Simulation summary

TaGe2, (0001) film, about 11 Å thick, with As for the outermost Ge by DFT (PBE) -> computed electronic band gap 0.00 eV
rock-salt ThN (space group Fm-3m), (001) surface, 5.1 Å film by DFT (r2SCAN) -> computed electronic band gap 0.00 eV
Cd2PI(11-20) slab (space group P3m1), film 8.7 angstroms in thickness by DFT (PBE) -> computed electronic band gap 1.37 eV
rock-salt LiCl (space group Fm-3m), (110) surface, 3.6 Å film by MS2 -> computed electronic band gap 5.79 eV [expt.: bulk LiCl (Fm-3m): band gap = 9.4 eV]